DFT results

With PBEsol, we obtain for KBiSTe in R3m a mean atomic volume of 31.0 A^3/atom. With SevenNet-l3i5 (machine-learned potential), we obtain for Mn₂V₂Cr₃Ru in Pmmm a mean atomic volume of 12.3 A^3/atom. Calculations on V4W4Sn in Imm2 with PET-OMAD-S (machine-learned potential) yield a mean atomic volume of 15.0 A^3/atom. With PBEsol, we obtain for Li3UO4 in I4/mmm a mean atomic volume of 10.3 A^3/atom. With r2SCAN, we obtain for CdHg₃Sn₂Si₂P₈ in C2 a mean atomic volume of 23.4 A^3/atom. Calculations on MgCo₂AsP in Fmm2 with PBEsol yield a mean atomic volume of 13.5 A^3/atom. With PBEsol, we obtain for Ti₂V₂Mn in Fmmm a mean atomic volume of 13.6 A^3/atom. Calculations on AgCuZn₂ in I4̄m2 with r2SCAN yield a mean atomic volume of 14.1 A^3/atom. Calculations on Ti₃AlN in Cmcm with BEEF-vdW yield a mean atomic volume of 14.0 A^3/atom. Calculations on ReMoAu10 in Imm2 with PET-OMat-S (machine-learned potential) yield a mean atomic volume of 17.4 A^3/atom. With PET-MAD-S 1.6+D3(BJ) (machine-learned potential), we obtain for ZrNAt in Pmmn a mean atomic volume of 25.1 A^3/atom. With HSE06, we obtain for Cu3AuAg2In4Sn2 in Fmm2 a mean atomic volume of 21.2 A^3/atom. Calculations on KNbO₃ (potassium niobate) in R3̄ with PBEsol yield a mean atomic volume of 15.0 A^3/atom. Experiment gives KNbO3 (P4mm) a volume of 12.98 Å³/atom (diffraction). With PET-OMAD-S (machine-learned potential), we obtain for Ga₄Al₂AsSb₅ in C2 a mean atomic volume of 27.6 A^3/atom. Calculations on Au₆Mg₅Cu₃ in Amm2 with PBEsol yield a mean atomic volume of 16.3 A^3/atom. Calculations on Mn₆Ga₅Al in Cmmm with r2SCAN yield a mean atomic volume of 13.5 A^3/atom.